Calculated properties

formula & space group & system & functional & remark & volume [Å³/atom] & expt. \\
\hline
isoferroplatinum (FePt$_3$) & - & +1.6% uniaxial strain along [111] & MACE-MPA-0 (machine-learned potential) & not the ground state & 15 & unstrained FePt3 (Pm-3m): volume 14.42 Å³/atom (diffraction) \\
C$_2$H$_4$N$_2$S$_2$ & P2$_1$/c & at 3 GPa & r2SCAN+D3(BJ) & - & 10 & - \\
B20 cobalt monosilicide & - & - & HSE & - & 10 & - \\
Nb$_8$V & I4/mmm & -0.8% uniaxial strain along [001] & PET-MAD-S 1.6 (machine-learned potential) & - & 18 & - \\
C$_8$H$_8$O$_2$Te$_2$ & P$\bar{1}$ & +1% biaxial strain in the (001) plane & rVV10 & - & 12 & - \\
Mn$_2$Ir$_3$Ge & P$\bar{3}$m1 & at 6 GPa & r²SCAN & - & 14 & - \\
ScGa5B2N8 & P3m1 & - & r²SCAN & - & 10 & - \\
Ag$_5$Al$_4$ & P$\bar{1}$ & - & GGA-PBEsol & - & 16 & - \\
TaNb2VN4 & Pmm2 & at 9 GPa & WC & - & 10 & - \\
V2MoAl & P42/mmc & - & GGA-PBEsol & - & 14 & - \\
Ir8Te5S7 & P1 & +2.4% biaxial strain in the (001) plane & LAK & - & 20 & - \\
LaIr$_2$SnSi & I4mm & - & HSE & - & 20 & - \\
ZrSPo & Pnma & +1% uniaxial strain along [100] & vdW-DF2 & - & 32 & - \\
B5N3PAs & Imm2 & - & GGA-PBEsol & - & 8 & - \\
ordered Zr$_{0.5}$Ti$_{0.5}$S$_2$ & P2/m & +3% biaxial strain in the (100) plane & DFT-LDA & - & 20 & - \\
rubidium hexafluorouranate(IV) & P$\bar{6}$2m & - & SevenNet-0 (machine-learned potential) & - & 18 & Rb2UF6 (Cmcm): volume 17.70 Å³/atom (diffraction) \\
Cr3Os & Pm-3n & - & GGA-PBEsol & - & 12 & volume 12.85 Å³/atom (diffraction) \\
Pd$_4$In$_3$Sn$_3$ & P2/m & - & r²SCAN & - & 21 & - \\
Ir2Ni4Ga2C & P4/mmm & - & GGA-PBEsol & - & 12 & - \\
Mo3W5 & Im-3m & - & MACE-MPA-0 (machine-learned potential) & - & 16 & - \\
Cu2PtNiAl4 & Imma & - & GGA-PBEsol & - & 13 & - \\
NbMnIn & P63/mmc & - & DFT-LDA & - & 16 & - \\
anti-CdCl2-type cesium oxide & - & - & r2SCAN+D3(BJ) & - & 33 & volume 33.10 Å³/atom (diffraction) \\
Pb$_5$Mg$_2$Se$_2$Te$_5$ & R3m & +0.5% biaxial strain in the (0001) plane & GFN1-xTB (tight binding) & - & 27 & - \\